DFT results

HISS+SOC run on LaInO3 [P21/m, #11], (010)-oriented surface, 6.1 Å thick film finished: calculated minimum direct band gap = 4.638 eV
HSE06 run on Zn2NBr [Pna21], (100) surface, 12.4 Å film finished: calculated minimum direct band gap = 2.791 eV [expt.: bulk Zn2NBr (Pna21): band gap 3.28 eV]
HSE06 run on K2AgCoH6 [P-3m1], (11-20) surface, 11.2 Å film finished: calculated minimum direct band gap = 3.240 eV
HSE06 run on KNaZnO2 [C2/c, #15], (110)-oriented surface, 9.7 Å thick film finished: calculated minimum direct band gap = 2.708 eV
HSE06 run on Pb3SnSe4 [I4/mmm], (100) surface, 12.1 Å film finished: calculated minimum direct band gap = 1.244 eV
HSE06 run on Ga3AlP2Sb2 [P3m1, #156], (11-20)-oriented surface, 4.1 Å thick film finished: calculated minimum direct band gap = 2.322 eV
HISS run on LiInSe2 [R-3m, #166] finished: calculated minimum direct band gap = 2.178 eV [expt.: LiInSe2 (Pna21): band gap 2.8 eV (295 K, optical absorption)]
MS1 run on Pb2CdSTe2 [P-3m1], (11-20) surface, 13.0 Å film (remark: doubtful: the cells may differ in a second way, such as a distortion that only some of them made, so their differences needn't come from the stated change) finished: calculated minimum direct band gap = 1.343 eV